1. Al$_{2}$As$_{3}$Ga$_{2}$Sb [R3m], +3% biaxial strain in the (11-20) plane: GFN1-xTB (tight binding) average volume per atom 24.9 Å^3/atom
2. ZrWSe5 [I4mm], at 6 GPa: GFN1-xTB (tight binding) average volume per atom 24.9 Å^3/atom
3. Co$_{2}$In$_{5}$Zr$_{4}$ [P2/m]: PBEsol average volume per atom 19.6 Å^3/atom
4. Ge3C [P-4m2], -1% uniaxial strain along [100]: GFN1-xTB (tight binding) average volume per atom 18.2 Å^3/atom
5. NTeZr$_{2}$ [Pmm2]: PBE average volume per atom 18.5 Å^3/atom
6. Ga2AlAs3 [Cm]: PBEsol average volume per atom 22.8 Å^3/atom
7. ZrTi2N3 [P2/m], -2.4% uniaxial strain along [010]: PBEsol average volume per atom 10.1 Å^3/atom
8. Ga$_{4}$S$_{3}$Se [P$\bar{3}$m1], P-3m1 order with 0% unlike pairs: PBE+D3(BJ) average volume per atom 22.5 Å^3/atom
9. orthorhombic zinc monoantimonide [Pbca]: PET-OMat-S (machine-learned potential) average volume per atom 25.2 Å^3/atom [experiment: volume = 24.41 Å³/atom (diffraction)]
10. rock-salt indium arsenide: revTPSS average volume per atom 22.7 Å^3/atom [experiment: InAs (F-43m): volume = 27.79 Å³/atom (diffraction)]
11. rock-salt lanthanum nitride [Fm$\bar{3}$m]: PBEsol average volume per atom 18.1 Å^3/atom [experiment: volume = 18.62 Å³/atom (diffraction)]
12. VTaC2 [R-3m], +0.75% uniaxial strain along [0001]: PBEsol average volume per atom 10.0 Å^3/atom
13. alpha-quartz silica: rev-vdW-DF2 average volume per atom 12.2 Å^3/atom [experiment: volume = 12.55 Å³/atom (diffraction)]
14. Ba2HfRuO6 [P4/mmm]: r2SCAN (remark: not the ground state) average volume per atom 13.7 Å^3/atom
15. CdCu$_{4}$O$_{5}$ [I$\bar{4}$m2]: PBEsol average volume per atom 12.0 Å^3/atom
16. KLiNb2O6 [C2]: r2SCAN average volume per atom 13.9 Å^3/atom